{"formula": "Ti3Mg2", "sg": "R-3m", "case": "-0.8% (0001) biaxial strain", "xc": "LDA (VWN)", "electronic DOS in a window of about ±0.2 eV centered on the Fermi energy [states/eV per atom]": 1.569, "near-EF spin polarization [%]": 2.14, "maximum spin magnetic moment on a single atom [Bohr magnetons]": 0.575}
{"formula": "NaVI3", "sg": "P63/mmc", "xc": "B3LYP", "remark": "not the ground state", "theoretical band gap [eV]": 3.06}
{"formula": "2H-silicon carbide", "sg": "P63mc", "case": "uniaxial strain ε = -1.2% along [1-100]", "xc": "HSE03", "theoretical band gap [eV]": 2.84, "experimental value": "unstrained SiC (2H, P63mc): band gap = 3.3 eV (298 K, indirect, approximate)"}
{"formula": "BiGa2Al3As6", "sg": "P3m1", "xc": "r²SCAN", "remark": "doubtful: the gap is so narrow that the bands may be inverted", "hole conductivity effective mass (directional harmonic mean) [mₑ]": 0.303}
{"formula": "Ca2MgN2", "sg": "Cc", "xc": "r²SCAN+D4", "atomic volume [Å³/atom]": 16.0}
{"formula": "NiAgTe", "sg": "F-43m", "xc": "r²SCAN", "electronic DOS in a window of about ±0.2 eV centered on the Fermi energy [states/eV per atom]": 0.602, "⟨vF⟩ [10⁵ m/s]": 5.298, "direction-averaged Drude plasma frequency [eV]": 5.028, "product of resistivity and electron mean free path, averaged over directions [10⁻¹⁶ Ω m²]": 11.09}
{"formula": "Sc2InYN4", "sg": "P4mm", "xc": "GGA-PBEsol", "electron effective mass m* [mₑ]": 0.24}
{"formula": "copper germanium selenide", "sg": "Cmc21", "xc": "LDA", "remark": "doubtful: it includes the strain energy of another functional's geometry", "formation energy per atom [eV per atom]": -0.20, "experimental value": "Cu2GeSe3 (Cc): formation enthalpy = -173.9 kJ/mol (powder, 298 K, EMF with a solid Cu+ electrolyte)"}
{"formula": "Ga3AlInBi3Sb2", "sg": "P1", "xc": "GGA-PBEsol", "formation energy per atom [eV per atom]": 0.00}
{"formula": "LiGaSSe", "sg": "I212121", "case": "-3% (010) biaxial strain", "xc": "HSE06", "remark": "without LO-TO splitting", "maximum zone-center phonon frequency (no LO-TO splitting) [cm^-1]": 380}
{"formula": "Ga3TeSe2", "sg": "Cm", "case": "-1% (001) biaxial strain", "xc": "HSE06+D3(BJ)", "atomic volume [Å³/atom]": 25.0}
{"formula": "beryllium telluride", "sg": "F-43m", "case": "[110], [001] shear strain component = +2.25%", "xc": "PET-OMAD-S (machine-learned potential)", "isotropic average of the lattice thermal conductivity tensor at 300 K [W/m-K]": 86.03, "κl,avg (300 K, no isotope scattering) [W/m-K]": 164.3}
{"formula": "Zr2TeSe6", "sg": "C2/m", "xc": "LDA+SOC", "theoretical band gap [eV]": 0.43}
{"formula": "K2Ca2AsP", "sg": "P-4m2", "xc": "PET-OMat-S (machine-learned potential)", "bulk modulus B0 [GPa]": 29}
{"formula": "Cd4SSeTe2", "sg": "P3m1", "xc": "Stillinger-Weber (force field)", "c44 [GPa]": 23.67, "Poisson's ratio from the Hill-averaged bulk and shear moduli": 0.278, "vL (polycrystal) [km/s]": 3.800, "speed of sound (shear waves, polycrystal) [km/s]": 2.107, "Debye characteristic temperature from elastic data [K]": 225.1}
{"formula": "gallium(III) arsenide", "case": "uniaxial strain ε = +3% along [001]", "xc": "HSE06", "theoretical band gap [eV]": 1.19, "experimental value": "unstrained GaAs (cubic, F-43m): band gap = 1.42 eV (direct)"}
{"formula": "ordered Hf0.5Zr0.5Br4", "sg": "P2", "xc": "r²SCAN+D3(BJ)", "remark": "doubtful", "electron effective mass m* [mₑ]": 5.38}
{"formula": "YVN2", "sg": "P63/mmc", "xc": "HSE06", "formation energy per atom [eV per atom]": -1.27}
{"formula": "ScLaRu2Sn2", "sg": "P4mm", "xc": "GGA-PBEsol", "theoretical band gap [eV]": 0.00}
{"formula": "Ge2S2SeTe", "sg": "P3m1", "xc": "HSE06", "remark": "doubtful: it includes the strain energy of another functional's geometry", "formation energy per atom [eV per atom]": -0.07}
{"formula": "Sn2GeC5", "sg": "P3m1", "xc": "GGA-PBEsol", "formation energy per atom [eV per atom]": 1.16}
{"formula": "SrAg2GaSn", "sg": "Imm2", "xc": "BEEF-vdW", "electronic DOS in a window of about ±0.2 eV centered on the Fermi energy [states/eV per atom]": 0.500}
{"formula": "TiPdGe", "sg": "P-62m", "case": "+2.4% biaxial strain in the (0001) plane", "xc": "GGA-PBEsol", "electronic DOS in a window of about ±0.2 eV centered on the Fermi energy [states/eV per atom]": 0.440, "E_strained − E_unstrained [meV/atom]": 8.177, "avg. in-plane stress (+ = tension) [GPa]": 3.483}
{"formula": "indium tantalate", "sg": "C2/m", "xc": "r²SCAN", "frequency of the lowest Γ-point optical mode (negative values denote imaginary frequencies) [cm^-1]": 31.31, "orientationally averaged electronic relative permittivity εr,∞": 3.766, "long-wavelength index of refraction (isotropic average)": 1.941}
{"formula": "MgCdZn2S4", "sg": "I-42m", "case": "+1.5% [110] uniaxial strain, lateral dimensions fixed", "xc": "r²SCAN", "avg. NN distance rNN [Å]": 2.396, "distance from zinc to the closest atom in its first coordination shell [Å]": 2.361, "d_max from Zn to its first coordination shell [Å]": 2.371}
{"formula": "α-silicon nitride", "sg": "P31c", "case": "[0001], [11-20] shear strain component = +6.75%", "xc": "r²SCAN", "static dielectric constant κ": 7.8, "experimental value": "unstrained Si3N4 (α, P31c): static permittivity = 7.68 (CVD, at 35 GHz, density 3.15 g/cm3)"}
{"formula": "NaLaSn2O6", "sg": "R3", "xc": "vdW-DF-C09", "electron effective mass m* [mₑ]": 0.42}
{"formula": "Zr2PtSi2", "sg": "Immm", "xc": "WC", "electronic DOS in a window of about ±0.4 eV centered on the Fermi energy [states/eV per atom]": 0.558}
{"formula": "MgGe2S2Se", "sg": "Immm", "xc": "r²SCAN", "formation energy per atom [eV per atom]": -0.60}
{"formula": "Ti3AlB", "sg": "Pm-3m", "xc": "r²SCAN", "atomic volume [Å³/atom]": 15.4}
{"formula": "Nb2WMoC4", "sg": "Cm", "xc": "SOGGA11", "formation energy per atom [eV per atom]": -0.39}
{"formula": "Cd2Pb2SSe3", "sg": "P3m1", "xc": "r²SCAN", "hole conductivity effective mass (directional harmonic mean) [mₑ]": 0.730}